Computed values

Sb3Se4 [C2/m] | r2SCAN+rVV10 | atomic volume: 29 Å³/atom
Sr$_{2}$CeThP$_{4}$ [P2/m] | r2SCAN+rVV10 | atomic volume: 27 Å³/atom
Tl$_{3}$Cu$_{2}$CdF$_{9}$ [P$\bar{3}$m1] | r2SCAN | atomic volume: 15 Å³/atom
Rb$_{3}$KAg$_{2}$P$_{2}$ [Pm] | r2SCAN+rVV10 | atomic volume: 30 Å³/atom
C$_{7}$H$_{5}$N (benzonitrile) [Pc] | r2SCAN+rVV10 | atomic volume: 10 Å³/atom; vs lab value: volume = 10.72 Å³/atom (135 K, diffraction)
YAg6Sn6 [Immm] | r2SCAN | atomic volume: 22 Å³/atom
Mg$_{2}$Pt$_{3}$Ge$_{2}$ [R3m] | r2SCAN | atomic volume: 17 Å³/atom
Mo$_{5}$CrGa$_{2}$ [P$\bar{4}$m2] | r2SCAN | atomic volume: 15 Å³/atom
K3SmGa3B12S12I [P6322] | r2SCAN | atomic volume: 21 Å³/atom; vs lab value: volume = 21.05 Å³/atom (293 K, diffraction)
Eu$_{2}$Ir$_{2}$GeC [Immm] | r2SCAN | atomic volume: 21 Å³/atom
Li$_{2}$SrCaI$_{6}$ [R3] | r2SCAN+rVV10 | atomic volume: 36 Å³/atom
YCuZn$_{11}$ [C2/m] | r2SCAN | atomic volume: 15 Å³/atom
IrGa$_{2}$Al [Cmcm] | r2SCAN | atomic volume: 16 Å³/atom
Np$_{2}$Ir$_{3}$Zn [R$\bar{3}$m] | r2SCAN | atomic volume: 18 Å³/atom
YAgBr4 [C2/m] | r2SCAN+rVV10 | atomic volume: 30 Å³/atom
CoPdSe4 [P21/c] | r2SCAN | atomic volume: 19 Å³/atom